crystal & space group & case & theory & remark & result & experiment \\
\hline
GeO8SiSn2 & No. 10 & under biaxial strain of +4.5% in the (001) plane & PBEsol & - & cell length a 4.749 Å; lattice parameter b 3.144 Å; c-axis length 8.658 Å; density 5.989 g/cm3; mean nearest-neighbour (NN) spacing 1.907 Å; shortest center-to-vertex distance in the O coordination polyhedron 1.752 Å & - \\
Al2SSe & No. 187 & - & PET-OMAD-S+D3(BJ) (machine-learned potential) & without LO-TO splitting & ω_max(Γ) 468 cm⁻¹ & - \\
Pb2SnTiO6 (lead tin titanium oxide) & No. 225 & under biaxial strain of -0.75% in the (001) plane & PBEsol & - & harmonic average of the effective mass of holes over crystal directions 0.505 m0; strain energy 1.567 meV/atom; mean in-plane stress σ∥ (positive = tensile) -2.525 GPa & - \\
Ca-Cd-Zn compound CaCdZn & No. 46 & under biaxial strain of +3% in the (001) plane & PBE & - & cell length a 4.928 Å; lattice parameter b 8.256 Å; c-axis length 7.346 Å; density 4.842 g/cm3; mean nearest-neighbour (NN) spacing 2.918 Å; shortest center-to-vertex distance in the Cd coordination polyhedron 2.811 Å & - \\
VSnS4 (vanadium tin sulfide) & No. 164 & - & PBE & doubtful: it includes the strain energy of another functional's geometry & E_form -0.52 eV/atom & - \\
CN4Nb3V2 & No. 166 & - & LDA & - & E_form -1.22 eV/atom & - \\
BiSbTe3 & - & nanosheet & PBE0@PBE & - & IP 5.76 eV & - \\
orthorhombic LaBCO & - & - & r2SCAN & - & DOS near EF (about ±0.4 eV) 0.340 states/eV per atom & - \\
Zr2SnHfO8 & I-42m & - & PBE & - & V/N 11.6 Å³/atom & - \\
GaSe & P-6m2 & - & GW (G0W0 from PBE) & - & theoretical Eg (direct) 1.649 eV & smallest direct gap = 2.03 eV (ε, single crystal, 300 K, from excitonic lineshape fit to absorption edge, E perpendicular to c, optical absorption) \\
anatase TiO2 & I41/amd & +2% uniaxial strain along [001], other dimensions held & revPBE & - & minimum optical phonon frequency ω_min at the Γ point (imaginary modes negative) 75.38 cm⁻¹ & - \\
YScAl4N6 (yttrium scandium aluminum nitride) & No. 8 & under biaxial strain of +0.75% in the (001) plane & r2SCAN & - & harmonic average of the effective mass of holes over crystal directions 0.519 m0; strain energy 0.757 meV/atom; mean in-plane stress σ∥ (positive = tensile) 1.637 GPa & - \\
Mg2CdZnSe4 (magnesium cadmium zinc selenide) & No. 156 & - & BLYP+D3(BJ) & - & harmonic average of the effective mass of holes over crystal directions 0.433 m0; isotropic shear modulus μ (Hill approximation) 15.54 GPa; VRH-averaged elastic modulus E 42.54 GPa; C11 75.74 GPa; C12 45.27 GPa & - \\
As4BGaIn2 & No. 82 & under biaxial strain of +1% in the (100) plane & PBE+D3(BJ) & - & theoretical Eg (direct) 0.351 eV & - \\
InGa3Se4 (indium gallium selenide) & No. 156 & - & PBE+D3 & doubtful: it includes the strain energy of another functional's geometry & E_form -0.58 eV/atom & - \\
B2PSb & No. 115 & - & PBEsol & - & Debye temperature from elastic constants 635.0 K & - \\
C3MoN3Ta5 & No. 156 & -2% uniaxial strain parallel to [11-20] & PBEsol & - & cell length a 2.978 Å; c-axis length 16.48 Å; density 14.34 g/cm3; mean nearest-neighbour (NN) spacing 2.170 Å; shortest center-to-vertex distance in the Ta coordination polyhedron 2.162 Å; longest Ta–neighbour distance in the first coordination sphere 2.249 Å & - \\
C4SiSn3 & No. 215 & - & LDA & - & C44 140.1 GPa; Poisson's ratio from the Hill-averaged bulk and shear moduli 0.232; HV (empirical estimate) 16.04 GPa; longitudinal wave speed cL in a polycrystal 6.896 km s⁻¹; transverse wave speed cT in a polycrystalline solid 4.073 km s⁻¹; Debye temperature from elastic constants 557.3 K & - \\
GaTaAs2Cl2 & Pm & at 1 GPa & HSE06@PBE & - & theoretical energy gap 0.56 eV & - \\
Li2CoMn3O8 (lithium cobalt manganese oxide) & No. 12 & - & r2SCAN & - & net spin moment 0.71 Bohr magnetons per atom & - \\
Pt3Fe & Pm-3m & on the lattice of Ni3Fe & PBE & - & DOS near EF (about ±0.2 eV) 1.076 states/eV per atom; mean carrier speed at the Fermi energy 3.803 10⁵ m/s; spin polarization around the Fermi energy -33.48 %; highest spin moment of any atom 2.440 Bohr magnetons & unstrained Pt3Fe (Cu3Au type, Pm-3m): ordered moment = 3.3 μB (for Fe, 0 K, saturation moment) \\
low cristobalite (silicon(IV) oxide) & - & - & PBEsol & without LO-TO splitting & ω_max(Γ) 1184 cm⁻¹ & highest zone-centre phonon = 1196 cm⁻¹ (powder, infrared spectroscopy) \\
rock-salt TiN & Fm-3m & +1.5% biaxial strain in the (001) plane & r2SCAN & - & DOS near EF (about ±0.2 eV) 0.426 states/eV per atom; mean carrier speed at the Fermi energy 7.045 10⁵ m/s; strain energy 8.126 meV/atom; mean in-plane stress σ∥ (positive = tensile) 9.245 GPa & - \\
gold dioxide & No. 63 & - & PBE+D3(BJ) & - & cell length a 3.044 Å; lattice parameter b 10.72 Å; c-axis length 5.113 Å; density 9.114 g/cm3; mean nearest-neighbour (NN) spacing 1.991 Å; shortest distance between gold and a neighbouring atom 1.989 Å & - \\
Ga2AlAs3 (gallium aluminum arsenide) & No. 44 & +3% uniaxial strain parallel to [010] & GFN1-xTB (tight binding) & - & minimum optical phonon frequency ω_min at the Γ point (imaginary modes negative) 62.41 cm⁻¹ & - \\
LaAuO2 (lanthanum gold oxide) & No. 166 & pressure: 10 GPa & HSE06+D3(BJ) & - & theoretical energy gap 3.67 eV & - \\
Co-Ni-Al compound Co2NiAl & No. 47 & keeping the Co2PtAl lattice & PBE & - & net spin moment 0.75 Bohr magnetons per atom & - \\
Ni2GeSi & Pmn21 & -2.4% uniaxial strain along [100] & PBE & - & theoretical energy gap 0.00 eV & - \\
PbZnSe2 (lead zinc selenide) & No. 187 & - & SevenNet-l3i5 (machine-learned potential) & doubtful: it includes the strain energy of another functional's geometry & E_form -0.43 eV/atom & - \\
MgSn7O8 (magnesium tin oxide) & No. 107 & - & LDA & - & V/N 17.0 Å³/atom & - \\
indium metal & No. 139 & - & PBEsol & - & highest zone-center phonon frequency of the computed cell 95.31 cm⁻¹ & - \\
NaSrP (sodium strontium phosphide) & No. 189 & +1% biaxial strain parallel to (0001), zero out-of-plane strain & HSE06@PBE & - & theoretical Eg (direct) 1.868 eV & - \\